DFT results

Mg3NiO4 (#221), Fe_Ni center, site fraction 1/8; PBEsol (remark: doubtful: the moment doesn't fit the electron count, so bands are partly filled on this k-mesh); computed largest energy gap near the Fermi level 0.901 eV; computed occupied-unoccupied gap 0.000 eV
Zn5S2Se3 (#8), Ga_Zn center (site 3 of 3), site fraction 1/15; HSE06 (remark: doubtful: a hybrid seldom loses a moment, so this one has probably kept a false state from its start); computed largest energy gap near the Fermi level 2.129 eV; computed occupied-unoccupied gap 0.000 eV; total spin moment per cell 0.000 μ_B; highest spin magnetic moment among all atomic sites 0.000 μ_B; vs expt.: ZnS0.4Se0.6 (alloy, F-43m): band gap 2.83 eV (film, optical transmittance)
Ge13Si3 (#8); r²SCAN; computed largest energy gap near the Fermi level 0.619 eV; computed occupied-unoccupied gap 0.619 eV
LiAlSi (F-43m), Ge substituting for Si, 1 in 16; HSEsol; computed largest energy gap near the Fermi level 0.381 eV; computed occupied-unoccupied gap 0.381 eV